Task: estimate the GFN1-xTB (tight binding) result for rock-salt InAs in Fm-3m (remark: without LO-TO splitting).
Answer: highest zone-center phonon frequency 207 cm-1
Measurements on InAs (zincblende, F-43m) find a highest zone-centre phonon of 217.4 cm⁻¹ (300 K, polarized micro-Raman).

Q: What does PBEsol+D3(BJ) give for alpha-Sn in Fd-3m?
A: The volume is 33.6 Å³/atom.
In the lab, it shows a volume of 34.19 Å³/atom (diffraction).